Relaxed structures from a DFT study of K on Mg's site in MgO (Fm-3m)

They can include metastable forms and reference structures, such as a clean host or a free molecule. Learned potentials proposed many of the starting structures, and made any amorphous part.

A periodic cell (KMg38O39, charge +1, net moment 2 μB), relaxed in HSE06:
78
Lattice="-6.306 4.204 6.306 -6.306 -6.306 4.204 6.306 4.204 6.306" pbc="T T T"
O -2.096 -2.094 2.088
Mg -2.098 -0.002 2.192
O -0.004 0.009 2.309
Mg -4.115 -4.198 4.195
O -4.217 -2.109 4.185
Mg -2.092 -2.1 4.198
Mg -4.2 0.016 4.214
O -2.128 0.002 4.229
O -4.202 2.106 4.201
Mg -2.104 2.108 4.219
O 0.006 2.13 4.234
Mg 2.113 2.1 4.21
Mg 0.01 0.003 4.256
O -4.21 -4.211 6.292
O -6.299 -2.121 6.284
Mg -4.203 -2.116 6.284
O -2.125 -2.113 6.264
Mg -6.296 -0.043 6.318
O -4.199 -0.023 6.31
Mg -2.112 -0.008 6.294
O 0.008 0.014 6.277
O -6.311 1.94 6.307
Mg -4.192 2.085 6.307
O -2.092 2.083 6.311
Mg -0.009 2.092 6.297
O 2.111 2.109 6.31
Mg -2.055 4.192 6.303
O -0.018 4.194 6.308
Mg 1.968 4.192 6.302
Mg -6.299 -4.212 6.4
Mg -2.098 -2.108 8.306
Mg 0.007 -0.009 8.305
O -8.393 -2.111 8.386
Mg -6.315 -2.104 8.405
O -4.199 -2.109 8.412
Mg -8.395 -0.015 8.402
O -6.301 -0.025 8.415
Mg -4.209 -0.006 8.395
O -2.087 -0.018 8.421
Mg -6.3 2.098 8.427
O -4.198 2.101 8.406
Mg -2.098 2.107 8.393
O 0.006 2.092 8.406
Mg 2.107 2.097 8.401
Mg -4.197 4.204 8.431
O -2.088 4.204 8.421
Mg -0.009 4.212 8.404
O 2.108 4.202 8.394
O -10.348 -2.097 10.505
O -2.257 -2.094 10.505
K -0.021 -2.084 10.505
O -8.385 0.009 10.495
Mg -6.314 0.004 10.5
O -4.207 -0.018 10.498
Mg -2.178 0.071 10.501
O -0.002 0.143 10.504
O -6.298 2.082 10.513
Mg -4.212 2.12 10.499
O -2.082 2.102 10.495
Mg 0.009 2.233 10.491
O -4.174 4.21 10.529
Mg -2.103 4.215 10.506
O 0.007 4.217 10.494
O -2.094 6.32 10.517
Mg 0.006 6.309 10.482
Mg -6.295 2.074 12.546
Mg -8.397 -0.011 12.599
O -6.301 -0.031 12.582
Mg -4.207 -0.003 12.608
O -2.086 -0.019 12.587
O -4.174 2.087 12.575
Mg -2.098 2.091 12.605
Mg -4.191 4.183 12.603
O -2.102 4.175 12.611
Mg -2.104 6.22 12.612
O -6.31 2.105 14.496
Mg -4.197 2.095 14.678
O -4.208 4.195 14.714

A periodic cell (KMg38O39, charge +1, net moment 2 μB), relaxed in DD-RSH-CAM:
78
Lattice="-6.306 4.204 6.306 -6.306 -6.306 4.204 6.306 4.204 6.306" pbc="T T T"
O -2.11 -2.099 2.083
Mg -2.127 0.003 2.098
O -0.003 0.016 2.266
Mg -4.066 -4.213 4.199
O -4.216 -2.122 4.189
Mg -2.101 -2.09 4.173
Mg -4.183 0.001 4.207
O -2.122 -0.007 4.213
Mg -0.002 0.001 4.218
O -4.213 2.118 4.21
Mg -2.096 2.084 4.212
O -0.002 2.112 4.231
Mg 2.092 2.084 4.212
O -4.209 -4.213 6.286
O -6.308 -2.13 6.26
Mg -4.217 -2.12 6.278
O -2.086 -2.113 6.306
Mg -6.309 -0.04 6.323
O -4.192 -0.03 6.299
Mg -2.119 -0.019 6.298
O -0.002 -0.044 6.292
O -6.308 1.918 6.288
Mg -4.182 2.089 6.303
O -2.07 2.067 6.308
Mg -0.002 2.105 6.286
O 2.066 2.067 6.308
Mg -2.036 4.19 6.316
O -0.002 4.2 6.311
Mg 2.033 4.189 6.315
Mg -6.309 -4.215 6.413
Mg -0.002 0.099 8.29
O -8.362 -2.113 8.373
Mg -6.308 -2.102 8.398
O -4.255 -2.113 8.372
Mg -2.245 -2.109 8.402
Mg -8.38 0.002 8.383
O -6.308 -0.021 8.403
Mg -4.236 0.002 8.383
O -2.084 -0.024 8.42
Mg -6.308 2.101 8.394
O -4.199 2.105 8.389
Mg -2.108 2.108 8.399
O -0.002 2.096 8.415
Mg 2.104 2.108 8.399
Mg -4.184 4.207 8.404
O -2.074 4.21 8.433
Mg -0.003 4.208 8.396
O 2.069 4.21 8.433
O -10.286 -2.093 10.488
O -2.33 -2.093 10.488
K -0.002 -2.09 10.474
O -8.362 0.027 10.497
Mg -6.309 -0.004 10.479
O -4.255 0.027 10.498
Mg -2.245 -0.011 10.504
O -0.004 0.129 10.495
O -6.308 2.094 10.475
Mg -4.21 2.113 10.478
O -2.094 2.081 10.495
Mg -0.002 2.253 10.496
O -4.189 4.197 10.519
Mg -2.127 4.204 10.513
O -0.002 4.197 10.494
Mg -0.002 6.191 10.517
O -2.098 6.322 10.515
Mg -6.308 2.07 12.43
Mg -8.395 0 12.617
O -6.308 0.013 12.626
Mg -4.222 0 12.618
O -2.102 -0.009 12.592
O -4.224 2.091 12.612
Mg -2.093 2.084 12.585
Mg -4.192 4.185 12.604
O -2.119 4.173 12.605
Mg -2.128 6.293 12.609
O -6.309 2.118 14.559
Mg -4.066 2.095 14.708
O -4.226 4.179 14.726
